C4H8N2O4 (C2/m) was studied in DD-RSH-CAM, where its calculated direct gap Eg,dir equals 7.262 eV.

Within HSE03, NaCaLaBr6 (P3) (on the lattice of NaSrLaBr6) is found to have a calculated E_gap of 4.89 eV.

Hf2WTiO8 (C222) was studied in PET-OMat-S (machine-learned potential) (remark: without LO-TO splitting), where its highest phonon wavenumber at q = 0 (without LO–TO splitting) equals 807 cm^-1.

Na2SnTe3 (Cmc21) was studied in HSE06, where its calculated E_gap equals 1.78 eV.

C3H3BrN2S3 (P21/m) was studied in LDA, where its harmonic mean of the directional hole effective masses equals 1.737 m₀.

Within PBEsol, MgCd2Hg2Te5 (Imm2) is found to have an average volume per atom of 34.2 A^3/atom.

Within PBEsol, Na2UO4 (Pbam) (+4.5% [010]/[100] shear strain) is found to have a lowest optical-branch frequency at the BZ center (negative for an imaginary mode) of 55.63 cm^-1, an average high-frequency dielectric constant of 3.837 and an orientationally averaged refractive index in the long-wavelength limit of 1.959.

Within r²SCAN, 9R-BaRuO3 (R-3m) (-1% biaxial strain in the (0001) plane) is found to have an average volume per atom of 13.6 A^3/atom. Experiment gives unstrained BaRuO3 (R-3m) a volume of 13.78 Å³/atom (diffraction).

BaCaHgAs2 (Cmc21) was studied in HSEsol, where its calculated E_gap equals 0.75 eV.

Ti4O5 (I4/m) (+1% biaxial strain in the (001) plane) was studied in r²SCAN, where its strain perpendicular to the (001) plane equals -0.456 %.

Within PBE0, MgZnGa2Al2O8 (Imm2) (biaxially strained by -1.5% in the (001) plane, cell otherwise fixed) is found to have a threshold energy for strong absorption (10 per micrometer) of 7.173 eV, a spectral reflectance at 589 nm of 6.863 %, a n(589 nm) of 1.710, a 589 nm extinction coefficient of 0.000, a n(193 nm) of 1.961 and a 193 nm extinction coefficient of 0.017.

Mn2Pt3Pd3 (P1) was studied in r²SCAN (remark: doubtful: it includes the strain energy of another functional's geometry), where its formation energy from the elements equals -0.28 eV per atom.

Ca2Lu2O5 (P4/mmm) was studied in PBEsol, where its average electron effective mass equals 0.38 m₀.

InB6As7 (R3) was studied in evGW@r2SCAN, where its calculated direct gap Eg,dir equals 2.878 eV.

Within HSE06, ordered PbS0.625Se0.375 (C2/m) (ordered, space group C2/m, 46% unlike pairs) is found to have a calculated direct gap Eg,dir of 0.861 eV.

KHI2 (R-3m) was studied in HSE06, where its average volume per atom equals 47.2 A^3/atom.

Ta3B2 (P4/mbm) was studied in HSE06, where its elastic stiffness c33 equals 503.1 GPa, its elastic stiffness c44 equals 226.9 GPa, its ν (Hill average) equals 0.201, its polycrystalline longitudinal elastic wave velocity vl equals 6.086 km s⁻¹, its polycrystalline shear wave velocity equals 3.724 km s⁻¹ and its Debye characteristic temperature from elastic data equals 526.8 K.

In2Au2Sn3 (I4/mmm) was studied in MS1, where its calculated E_gap equals 0.00 eV.

Zn2Si2P3Sb (C2) was studied in PBEsol, where its average volume per atom equals 20.5 A^3/atom.

Within PBEsol, Hf4FeCu3 (Pmmm) ((001) biaxial strain, ε = +1.6%) is found to have an average volume per atom of 16.2 A^3/atom.

Within PBEsol, CaTcF6 (R-3) is found to have an average volume per atom of 18.0 A^3/atom.

Within PET-OMAD-S (machine-learned potential), HfZr2Mg3 (I4/mmm) ((110) biaxial strain, ε = -1%) is found to have a total energy per atom referenced to zero strain of 0.549 meV/atom and a mean biaxial stress (tension positive) of -0.391 GPa.

Within PBEsol, Cu2Ge (P-62m) is found to have a density of states N(E) averaged over approximately EF ± 0.2 eV of 0.288 states/eV per atom and an E − E(Fm-3m) of 5.78 meV/atom.

Ag2ZnSiSSe3 (Cm) (biaxially strained by +2.4% in the (001) plane, cell otherwise fixed) was studied in WC, where its calculated E_gap equals 0.74 eV.

LiLa2NbO6 (R3) was studied in PBE0, where its calculated E_gap equals 6.05 eV.

Within DD-RSH-CAM, TeO2 (C2/c) is found to have a calculated E_gap of 4.56 eV. When TeO2 (amorphous) is measured, the optical gap is 3.79 eV (UV optical absorption).

RaCr2Bi2 (I4/mmm) (at 0.5 gigapascals) was studied in HSE06, where its net spin moment equals 0.00 μB per atom.

CrPd2Zn6 (C2/m) was studied in MS-PBEl, where its net spin moment equals 0.45 μB per atom.

Within PBEsol, Nb2Ag (Fmmm) (remark: without LO-TO splitting) is found to have a highest phonon wavenumber at q = 0 (without LO–TO splitting) of 199 cm^-1.

Within r²SCAN, CaCu3PdZn2 (Fmm2) ((001) biaxial strain, ε = +1.6%) is found to have an average volume per atom of 15.4 A^3/atom.

Ba2Pd6GeAs (R-3m) was studied in LAK, where its calculated E_gap equals 0.00 eV.

Within PBEsol, Sr2MgTe3 (P-3m1) (ordered, space group P-3m1, 17% unlike pairs) is found to have an E − E(P-3m1 order, 33% unlike pairs) of 3.837 meV/atom.